Calculated properties

K₂SnSe₃ (P1̄, no. 2) by r²SCAN+rVV10 => calculated band gap 2.09 eV
ZrNbC₂ (R3̄m, no. 166) by PBEsol with the coupling to phonons => electronic heat capacity coefficient γel 4.49 mJ/(mol K²)
MgCd7O8 (P3m1) by HSE06 => calculated band gap 1.46 eV
LaGeH (Cmcm) by r2SCAN => bulk modulus B0 71 GPa
Ga₂GeO₅ (P1̄, no. 2), temperature: 300 by Boltzmann equation in r²SCAN => directionally averaged lattice thermal conductivity κL at room temperature from the r2SCAN phonon BTE 9.63 W/mK, lowest directional κL at room temperature (r2SCAN) 7.92 W/mK, κph anisotropy (most conductive over least conductive direction) at room temperature in r2SCAN 1.45, mean phonon Γ/ω (r2SCAN, 300 K) 1.7 %, off-diagonal fraction κOD/κL at room temperature (BTE, r2SCAN) 6.38 %
BaY2F8 (C2/m) by r²SCAN0, of the electrons alone, at long wavelengths => Δn 0.023, refr. index 1.522 [experiment: refractive index = 1.51 (monoclinic, at 1000 nm, average over directions)]
VNiP (Pnma, no. 62) by r2SCAN => bulk modulus B0 182 GPa
CaZr(BO3)2 (R-3) by r2SCAN => lattice thermal conductivity along the a axis at room temperature from the Boltzmann transport equation with r2SCAN 7.94 W/mK, κL along b at room temperature (r2SCAN, phonon BTE) 7.94 W/mK, phonon thermal conductivity along the c axis at room temperature from r2SCAN Boltzmann transport calculations 5.11 W/mK, thermal-conductivity-weighted median phonon mean free path at room temperature from r2SCAN BTE calculations 23.6 nm, mean κ_lat at room temperature with no phonon–isotope scattering (r2SCAN phonon BTE) 7.14 W/mK, four-phonon scattering fraction for heat-carrying modes at room temperature from the Boltzmann transport equation with r2SCAN 5.3 %
ThMg₁₆Al₁₂ (I4̄3m, no. 217) by r2SCAN => ρ 2.71 g/cm3, energy relative to the most stable decomposition products 15 meV per atom, E_coh per atom 2.70 eV per atom, DOS(EF) 0.42 per eV per atom
(102) GdFe₂Ge₂ surface (I4/mmm, no. 139) by r2SCAN => specific surface energy 1.45 J/m2
(202̄1) δ-AuSn surface by r2SCAN => specific surface energy 0.66 J/m2
Ga(IO₃)₃ (gallium(III) iodate) (P6₃, no. 173) by G0W0 with the Bethe-Salpeter equation (from r²SCAN) => calculated optical gap E_opt from G_0W_0 plus the Bethe-Salpeter equation 4.69 eV, lowest direct excitonic transition energy from G₀W₀ and the Bethe–Salpeter equation 4.75 eV, calculated Eb of the optical-gap exciton 0.98 eV [experiment: optical gap = 3.94 eV (at an unstated temperature, by optical measurement)]